Computed values

Calculations on ZrTiNi [P4/nmm] (on the lattice of ZrTiPd) with DFT-HSE06 yield a theoretical E_g of 0.00 eV.

Calculations on VBiO5 [C2/c] with DFT (LDA) yield a theoretical E_g of 0.77 eV.

With DFT-HSE06, we obtain for Ga2AlP2Sb [P3m1] (at 3 GPa) a theoretical E_g of 0.67 eV.

Calculations on MgLaZn2Cd [I-4m2] with DFT-HSE06 yield a theoretical E_g of 0.00 eV.

Calculations on ordered AuSeBr0.75Cl0.25 [P1] with DFT-HSE06 yield a theoretical E_g of 1.18 eV.

With LC-ωPBE, we obtain for β-Mg2Si (+2% biaxial strain in the (001) plane) a theoretical E_g of 4.19 eV. Experiment gives unstrained Mg2Si (Fm-3m) a band gap of 0.78 eV (optical indirect gap).

Calculations on BaAlZn2Ga2 [P-3m1] (on the lattice of BaMgZn2Ga2) with DFT-PBEsol yield a theoretical E_g of 0.00 eV.

With HISS+SOC, we obtain for In4Al2As3P3 [P3m1] a theoretical E_g of 1.63 eV.